First-principles data

Calculations on LaZrNi₂Ge₂ (P3̄m1, no. 164) with MACE-MPA-0 (machine-learned potential) yield an enthalpy of formation of -0.77 eV per atom.
Calculations on Ti₆MnCo (I4/mmm, no. 139) with r²SCAN yield a unit-cell edge length a of 4.214 angstrom, a c-axis lattice parameter of 13.54 angstrom, a ρ of 5.540 g/cm^3, a mean nearest-neighbor separation of 2.630 angstrom, a distance from manganese to the closest atom in its first coordination shell of 2.565 angstrom and a maximum distance from Mn to its first-shell neighbors of 2.565 angstrom.
Calculations on MgGeTeO₆ (P312, no. 149) with r2SCAN-L yield an enthalpy of formation of -1.73 eV per atom.
With GAM, we obtain for Co₄Pt₃ (Imm2, no. 44) a calculated band-gap energy of 0.00 eV.
Calculations on ordered PbZn₀.₅Hg₀.₅Te₂ (P2/m, no. 10) (at 1.5 GPa) with HSE yield a calculated band-gap energy of 0.00 eV.
Calculations on Hf₂TiWNi₂Si₆ (Cm, no. 8) with SevenNet-0 (machine-learned potential) yield an enthalpy of formation of -0.49 eV per atom.
With rev-vdW-DF2, we obtain for Sb₃Te₄ (R3̄m, no. 166) a cell volume per atom of 32.3 Å^3/atom.
Calculations on Sc₂VAsO₈ (I4̄, no. 82) (-1% uniaxial strain along [001]) with r²SCAN yield an electron effective mass m* of 3.52 m₀.
Calculations on Sn₂ZrS₄Te₂ (P3̄m1, no. 164) (at 6 GPa) with r2SCAN+rVV10 yield a unit-cell edge length a of 3.685 angstrom, a c-axis lattice parameter of 17.46 angstrom, a ρ of 5.758 g/cm^3, a mean nearest-neighbor separation of 2.631 angstrom, a distance from sulfur to the closest atom in its first coordination shell of 2.562 angstrom and a maximum distance from S to its first-shell neighbors of 2.568 angstrom.
With PBEsol+SOC, we obtain for ZrCoGe (P6₃/mmc, no. 194) an electronic density of states near the Fermi level (within about 0.2 eV) of 0.882 states/eV per atom.
Calculations on BClBrI (P2₁/m, no. 11) (+1% biaxial strain in the (010) plane, other dimensions held) with evGW0@r2SCAN yield a calculated lowest direct band-gap energy E_dir of 6.938 eV.
Calculations on ordered Ge₀.₅Si₀.₅O₂ (Fdd2, no. 43) (+1.5% uniaxial strain along [001]) with GLLB-SC yield a reciprocal of the direction-averaged inverse hole effective mass of 2.848 m₀.
Calculations on RhNi7 (Fm-3m) (-2.4% biaxial strain in the (001) plane, other dimensions held) with r²SCAN yield an electronic density of states near the Fermi level (within about 0.2 eV) of 1.169 states/eV per atom, a spin polarization P close to the Fermi level of -73.67 %, a largest on-site spin moment of 0.868 μB, an orbital magnetic moment of the most magnetic element of 0.050 μB, an E_strained − E_unstrained of 20.77 meV/atom and a mean in-plane stress (negative in compression) of -13.56 GPa.
Calculations on ordered MgSe₀.₅S₀.₅ (Pmc2₁, no. 26) with rSCAN yield an energy at which optical absorption first reaches 10 per micrometre of 4.882 eV, a spectral reflectance at 589 nm of 13.32 %, an optical constant n at 589 nm of 2.149, an absorption index k at 589 nm of 0.000, an optical constant n at 193 nm of 2.534 and an absorption index k at 193 nm of 1.772.
With r²SCAN, we obtain for Ta₃Ru (P4/mmm, no. 123) (-0.75% biaxial strain in the (001) plane) a strain along the (001) plane normal of 0.747 %.
With r²SCAN, we obtain for ZrAu3 (Pmmn) a unit-cell edge length a of 4.841 angstrom, a lattice parameter b of 6.139 angstrom, a c-axis lattice parameter of 4.916 angstrom, a ρ of 15.51 g/cm^3 and a mean nearest-neighbor separation of 2.873 angstrom. Experimentally, it has a = 4.802 Å (polycrystal, X-ray Rietveld refinement, on the paper's own axes).